Computed values

At the PBEsol+DMFT at 600 K level, orthorhombic perovskite sodium trifluoromanganate (double counting: following, kelvin: 600) shows a magnetic-ion share of the DMFT DOS at the gap edge where that share is smaller (0 if gapless or if a wide band sets the gap) of 0.0 % and a site-averaged persistent magnetic moment μ_Mn in DMFT of 4.9 μ_B. At the GGA-PBE level, Hf₅Sc₂O₁₃ (P1) shows a ΔEf of -3.4 eV per atom. According to r²SCAN, Na3AlP2 (Ibam) has a V/N of 22 A^3/atom. When it is measured, the volume is 22.63 Å³/atom (diffraction). At the r²SCAN level, NiMgSi (Pnma) shows a V/N of 14 A^3/atom. According to r2SCAN+rVV10, V₂CsF₆ (Imma) has a density of 4.10 g/cm3, an energy above the convex hull of competing phases of -40 meV atom⁻¹, a cohesion energy of 5.06 eV per atom and a total DOS at the Fermi energy of 0.21 per eV per atom. According to PET-MAD, harmonic (on a structure that the potential relaxed and DFT didn't), C₂NCl₅ (P2₁/m) has a minimum optical mode frequency at Γ from a machine-learning force field (MLFF, imaginary modes negative) of 5 cm^-1, a MLIP highest zone-center phonon frequency without the non-analytical correction of 2196 cm^-1, a lowest vibrational wavenumber among modes that double the unit cell (machine-learned force field, negative when imaginary) of 5 cm^-1, a largest imaginary phonon frequency from a machine-learning potential (given as negative, 0 if none) of 0 cm^-1, a maximum phonon frequency (machine-learning potential) of 2199 cm^-1 and an average phonon frequency from a machine-learning interatomic potential of 349 cm^-1. According to GGA-PBE, NiV₆Te (Pm3̄) has a maximum on-site magnetic moment of 0.26 μ_B, a saturation magnetisation μ_0M_s of 0.19 T, an absolute spin polarisation at the Fermi level of 24 % and a FM stabilisation energy against the most favourable competing order of 1 meV per magnetic atom. At the r²SCAN level, delta-molybdenum mononitride (P6₃mc) shows a V/N of 10 A^3/atom. Experimentally, it has a volume of 10.01 Å³/atom (diffraction).